DFT results

Calculations on InGa2Al3N6 (Cm) (+1.2% biaxial strain in the (010) plane) with DFT-PBE yield an atomic volume of 12.0 Å³ per atom. Calculations on GaAlP$_2$ (R3m) (+2.4% biaxial strain in the (0001) plane) with DFT-PBE yield an atomic volume of 21.9 Å³ per atom. Calculations on zinc-blende ZnS with DFT (LDA) yield an atomic volume of 18.6 Å³ per atom. In experiments on it, the volume is 19.78 Å³/atom (diffraction). Calculations on GaY3N4 (P-43m) with PET-OMAD-S (machine-learned potential) yield an atomic volume of 16.1 Å³ per atom.